Computed values

r2SCAN+rVV10 run on molybdenum trioxide-II (P21/m) finished: bulk modulus = 61 GPa
DFT (r2SCAN) run on NaBa2CoN3 (P21/m) finished: bulk modulus = 34 GPa
DFT (r2SCAN) run on Sc2Ru3Si (P63/mmc) (remark: the magnetic order is undecided) finished: maximum magnetic moment on an individual atom = 0.69 Bohr magnetons, μ_0M = 0.22 T, magnitude of the spin polarization at the Fermi level = 4 %, energy by which FM order is favored over the best competing order = 2 meV per magnetic atom
DFT (r2SCAN) run on Sr9O6N2(2-1-12) slab (P-31m) finished: γ_surf = 0.57 J/m2
DFT (r2SCAN) run on ZrTa2SnC2 (P-6m2) finished: density ρ = 10.84 g/cc, E_hull (compound itself excluded from the hull) = 41 meV per atom, crystal binding energy relative to isolated atoms = 7.35 eV per atom, N(E_F) = 0.38 per eV per atom
hybrid DFT (HSE06) run on TlZnScSe3 (R3m) finished: net magnetization = 0.00 Bohr magnetons per atom
r2SCAN+rVV10 run on ZrO2 (P-3m1) finished: volume = 14.0 Å³/atom [measured: ZrO2 (P21/c): volume = 11.73 Å³/atom (298 K, diffraction)]
G0W0 from r2SCAN run on HfZrSe3S (P3m1), start: r²SCAN finished: lowest direct E_g^QP (G0W0 from r2SCAN) = 2.19 eV, energy of the minimum direct gap above E_g in r²SCAN-based G₀W₀ = 0.77 eV